Task: estimate the r2SCAN, with HSE06's ε∞ result for Ba5V3O13 (P63/m).
Answer: highest Γ-point phonon frequency including LO–TO splitting 894 cm⁻¹ and width of the range with a negative dielectric constant within the 770–1250 cm⁻¹ window 66.7 cm⁻¹

Q: What does r2SCAN+rVV10 give for Bi2Sb2Te3Se3 (R3m)?
A: The Debye-averaged speed of sound is 1.81 km/s, the fastest elastic wave speed in any crystal direction is 3.53 km/s, the minimum acoustic velocity v_min over all propagation directions is 1.36 km/s, the acoustic impedance Z (polycrystal) is 19.8 MRayl and the Cahill's glass limit of the phonon thermal conductivity at 300 K is 0.35 W m⁻¹ K⁻¹.

Task: estimate the Boltzmann equation in r2SCAN result for CuGeAsTe (R3m).
Answer: relative coherence contribution to the lattice thermal conductivity at 300 K (BTE, r2SCAN) 0.39 % and average relative linewidth ⟨Γ/ω⟩ at 300 K from the r2SCAN phonon Boltzmann equation 0.84 %

Task: estimate the PBEsol, with independent particles result for ScZr3 (Pm-3m) (gap: HSE06, wavelength: 248, period: 100, width: 30, height: 150).
Answer: 248 nm refractive index (RI) of the film 1.00 and k_film(248 nm) 2.66

Q: What does r²SCAN give for the (100) surface of TiGe4O10 (P-1)?
A: The specific surface energy is 1.11 J m⁻².

Task: estimate the r²SCAN result for tricopper silicide (P63/mmc).
Answer: magnetic moment 0.00 μB/atom

Q: What does r2SCAN+rVV10 give for wurtzite-stannite Cu2MgSiSe4?
A: The atomic volume is 21.7 Å3/atom.
When it is measured, the volume is 21.98 Å³/atom (293 K, diffraction).

Q: What does r²SCAN give for Zr6CuBi2 (P-62m)?
A: The ρ_ph(300 K) along the best-conducting direction (r2SCAN) is 28.19 uOhm cm, the resistivity anisotropy ρ_max/ρ_min (r2SCAN) is 4.95, the phonon-limited resistivity at 77 K from the Ziman formula (r2SCAN) is 10.10 uOhm cm, the relative temperature coefficient of the electron-phonon resistivity, d(ln ρ)/dT, at 300 K is 0.357 % per K, the Drude relaxation time at 300 K (r2SCAN) is 10.5 fs and the r2SCAN plasma frequency is 2.78 eV.

Task: estimate the PBEsol result for Sc3Au4Ga7 (C2/m).
Answer: density 9.56 g/cc, energy relative to competing phases 34 meV/atom and N(E_F) 0.33 per eV per atom

Q: What does r2SCAN+rVV10 give for BaMg2Sb2 (P-3m1)?
A: The bulk modulus is 41 GPa.

Q: What does self-consistent phonons (a learned potential corrected by r2SCAN, on DFT's structure as the potential relaxed it when warm) give for Ta4N5 (I4/m) (temperature: 300)?
A: The minimum static SCPH frequency in the supercell at 300 K with a machine-learned potential corrected to r2SCAN is 67 cm⁻¹, the static frequency of the softest cell-doubling mode at 300 K (SCPH, r2SCAN-corrected potential) is 79 cm⁻¹, the lowest static optical phonon frequency at Γ (SCPH, r²SCAN-corrected potential, 300 K) is 101 cm⁻¹, the σ^A (300 K, SCPH, r²SCAN-corrected MLIP, incl. zero-point motion) is 0.18, the mean atomic volume at 300 K by SCPH with an r²SCAN-corrected machine-learned force field is 11.26 Å3/atom and the SCPH lattice vibrational free energy at 300 K (r2SCAN-corrected machine-learned force field) is 39.4 meV/atom.

Q: What does r²SCAN give for FeCo5 (Cmmm)?
A: The largest local moment is 2.95 Bohr magnetons, the magnetization is 2.09 T, the spin polarization ratio at the Fermi energy (absolute value) is 56 % and the min(E_non-FM) − E_FM is 155 meV per magnetic atom.

Task: estimate the r2SCAN+U result for LiMnP2O7 (P21).
Answer: density 3.03 g/cc and energy relative to competing phases -8 meV/atom

Task: estimate the G0W0 with spin-orbit coupling result for Ba4TiO6 (R-3c).
Answer: calculated electronic band gap 4.44 eV

Task: estimate the r²SCAN result for LiTi2S4 (C2/m).
Answer: clean-limit London penetration depth (r2SCAN, with any spin-orbit correction) 80 nm, coherence length ξ of the defect-free superconductor from r2SCAN, with any correction for spin-orbit interaction 973 nm, electron–phonon coupling constant times mean square phonon energy (r2SCAN, including any spin–orbit correction) 243 meV² and logarithmic average phonon frequency ω_log in r2SCAN, including any spin-orbit correction 19.4 meV

Q: What does r2SCAN+U give for FeVMoO7 (P-1)?
A: The Λ_50 (r2SCAN+U phonon BTE, 300 K) is 1.8 nm, the r2SCAN+U BTE 4ph share of heat-carrying phonon scattering at T = 300 K is 36.3 % and the ratio of polycrystalline (50 nm grains) to single-crystal lattice thermal conductivity at 300 K in r2SCAN+U is 91.2 %.

Q: What does r²SCAN give for the (10-11) surface of Mg3Au2Zn (P-3m1)?
A: The work function Φ is 3.84 eV.

Task: estimate the r²SCAN result for ZrVSi (P4/nmm).
Answer: formation energy -0.81 eV per atom

Q: What does r²SCAN give for chalcopyrite copper aluminum diselenide (temperature: 600, carriers: holes, doping: 19)?
A: The μ_h (AMSET, 600 K, second-best axis) is 11 cm²/Vs, the fraction of hole scattering due to polar phonons in the pure crystal at 600 K is 97 %, the polar optical phonon scattering rate of holes in the pure crystal at 600 K is 106.6 per ps, the AMSET carrier mobility at a p-type doping level of 10¹⁹ cm⁻³ and T = 600 K is 9 cm²/Vs, the electrical conductivity σ computed with AMSET for 10¹⁹ cm⁻³ hole doping at 600 K is 14 S/cm and the maximum p-type power factor along the best axis at 600 K from AMSET is 16.8 μW/(cm K²).

Q: What does r2SCAN+rVV10 give for tin telluride (Pnma)?
A: The density is 6.35 g/cc, the energy relative to competing phases is 13 meV/atom and the atomisation energy per atom is 3.26 eV per atom.
In experiments on SnTe (Fm-3m), the density is 6.45 g/cm³ (298 K) and the cohesive energy is 568 kJ/mol, or 2.94 eV per atom (heats of formation).

Q: What does r²SCAN give for Ti2NbC3 (Immm)?
A: The formation energy is -0.90 eV per atom.

Task: estimate the r2SCAN+rVV10 result for Pr4InTe3 (Pm-3m).
Answer: formation energy -1.47 eV per atom

Q: What does r2SCAN+U give for FeTiSbO6 (P42nm) (remark: without scattering by spins)?
A: The r2SCAN+U phonon thermal conductivity in the a direction at 300 K from Boltzmann transport theory is 13.52 W m⁻¹ K⁻¹, the lattice thermal conductivity along the b axis at 300 K (BTE, r2SCAN+U) is 13.52 W m⁻¹ K⁻¹, the κ_L along c at 300 K (r2SCAN+U, phonon BTE) is 15.23 W m⁻¹ K⁻¹, the maximum directional κ_L at 300 K from the r2SCAN+U phonon Boltzmann transport equation is 15.23 W m⁻¹ K⁻¹ and the orientation-averaged κ_ph at 300 K with all elements monoisotopic (Boltzmann transport, r2SCAN with a Hubbard U correction) is 14.20 W m⁻¹ K⁻¹.

Task: estimate the r²SCAN result for the (10-11) surface of Fe2Co2Ge (R-3m).
Answer: work function Φ 4.47 eV

Q: What does r2SCANh give for Na2Ni7O14 (P-1)?
A: The atomic volume is 11.5 Å3/atom.

Q: What does r2SCAN+rVV10 give for the CaGaSn (10-14) surface (P63/mmc)?
A: The specific surface energy is 0.79 J m⁻².

Task: estimate the a fit to the RPA's screening (on r2SCAN's bands) result for tetragonal chalcocite (copper(I) sulfide).
Answer: inverse range of the dielectric screening 1.37 Å⁻¹

Task: estimate the r²SCAN result for Ta2BS (P63/mmc).
Answer: density 11.98 g/cc, energy relative to competing phases 20 meV/atom, atomisation energy per atom 7.21 eV per atom and N(E_F) 0.28 per eV per atom

Q: What does phonons at Γ and the response to a field (r2SCAN+rVV10) give for BeSnSb2 (I-42d)?
A: The static dielectric constant used in AMSET is 15.0 and the effective polar optical phonon energy is 17 meV.

Q: What does HSE06 give for BeCdSn2P4 (I-4)?
A: The calculated electronic band gap is 1.61 eV.

Task: estimate the r2SCAN+rVV10 result for Ag2BeSiTe4 (I-4).
Answer: lattice thermal conductivity along the most conductive direction at 300 K (BTE, r2SCAN) 1.57 W m⁻¹ K⁻¹

Task: estimate the r²SCAN result for HfTi2N3 (Immm).
Answer: calculated electronic band gap 0.00 eV